{"compound": "KCN", "space_group": "Pmmn, No. 59", "method": "vdW-DF3-opt2", "lattice constant a [Å]": 4.128, "lattice constant b [Å]": 6.019, "lattice constant c [Å]": 5.279, "experiment": "a = 4.2 Å (neutron diffraction, on the paper's own axes)"}
{"compound": "A15 Cr3Ga", "space_group": "Pm-3n", "method": "HSE06+D3", "remark": "in its own antiferromagnetic order", "net magnetic moment [μB/atom]": 0.0}
{"compound": "LaVI5O16", "space_group": "P2_1/c, No. 14", "method": "PBEsol", "calculated least direct gap [eV]": 0.57}
{"compound": "CaMn2O4", "space_group": "Pbcm", "method": "HSEsol", "formation energy [eV/atom]": -2.4}
{"compound": "rock-salt NbC", "space_group": "Fm-3m, No. 225", "method": "HSE06", "Debye temperature [K]": 805, "experiment": "Debye temperature 742 K (from elastic constants, per gram-atom basis, average or preferred value)"}
{"compound": "delta-CsPbI3", "space_group": "Pnma", "method": "LDA", "volume [Å³/atom]": 41, "experiment": "volume 44.39 Å³/atom (293 K, diffraction)"}
{"compound": "CrB-type ZrPd", "method": "r2SCANh", "formation energy [eV/atom]": -0.7, "experiment": "ZrPd (Cm): formation enthalpy -122.6 kJ/mol (high-temperature mixing calorimetry at 1400 K)"}
{"compound": "zinc-blende CuI", "method": "revPBE", "TO phonon at Γ [cm⁻¹]": 109, "experiment": "zone-centre TO phonon 124 cm⁻¹ (zincblende)"}
{"compound": "CrB-type YSi", "method": "rev-vdW-DF2", "volume [Å³/atom]": 21}
{"compound": "h-HoMnO3", "method": "MS2", "remark": "4f moments left out", "spin moment of Mn [μB]": 3.08, "experiment": "ordered moment 3.5 μB (hexagonal, for Mn, 4.2 K)"}
{"compound": "CdI2-type VCl2", "space_group": "P-3m1", "method": "r2SCAN", "volume [Å³/atom]": 22}
{"compound": "NiTa2O6", "space_group": "P42/mnm", "method": "HSEsol", "volume [Å³/atom]": 11, "experiment": "volume 11.33 Å³/atom (diffraction)"}
{"compound": "mixed-valence perovskite CsAuCl3", "method": "HSE06", "lattice constant a [Å]": 7.660, "lattice constant c [Å]": 11.214, "experiment": "a = 7.49, c = 10.87 Å (tetragonal perovskite superlattice)"}
{"compound": "Pb7Bi4Se13", "space_group": "C2/m, No. 12", "system": "at the r2SCAN+rVV10 geometry", "method": "G0W0 from PBE", "calculated band gap [eV]": 0.8, "experiment": "band gap 0.29 eV (monoclinic)"}
{"compound": "zinc-blende InSb", "method": "revPBE", "formation energy [eV/atom]": -0.1, "experiment": "formation enthalpy -30.5 kJ/mol, or -0.158 eV/atom"}
{"compound": "2-MnP4", "method": "r2SCAN0", "net magnetic moment [μB/atom]": 0.0}
{"compound": "β-Ga2Se3", "method": "PBE0", "calculated band gap [eV]": 2.8, "experiment": "band gap 1.98 eV (β, 300 K, indirect, optical absorption)"}
{"compound": "rhombohedral Bi2Se3", "space_group": "R-3m", "method": "r2SCAN", "volume [Å³/atom]": 30, "experiment": "volume 28.38 Å³/atom (diffraction)"}
{"compound": "H-phase Ti2AlN", "method": "RPBE", "elastic constant C33 [GPa]": 277, "elastic constant C44 [GPa]": 121, "elastic constant C66 [GPa]": 117}
{"compound": "Re2C", "space_group": "P6_3/mmc, No. 194", "method": "rVV10", "lattice constant a [Å]": 2.883, "lattice constant c [Å]": 9.979, "experiment": "a = 2.842, c = 9.858 Å (powder XRD)"}
{"compound": "galenobismutite (PbBi2S4)", "method": "B3LYP", "remark": "it relaxed far from the starting structure", "elastic constant C33 [GPa]": 63.2, "elastic constant C44 [GPa]": 16.1, "elastic constant C66 [GPa]": 3.1}
{"compound": "K4Nb6O17", "space_group": "Pna2_1, No. 33", "method": "r2SCAN+D3", "volume [Å³/atom]": 15, "experiment": "volume 15.55 Å³/atom (diffraction)"}
{"compound": "defect chalcopyrite CdGa2S4", "space_group": "I-4", "system": "on the r2SCAN structure", "method": "G0W0 from PBE", "calculated band gap [eV]": 3.4, "experiment": "band gap 3.44 eV (single crystal, photoelectric measurements)"}
{"compound": "NaInSe2", "space_group": "R-3m, No. 166", "system": "at the r²SCAN equilibrium geometry", "method": "HISS", "calculated least direct gap [eV]": 2.43}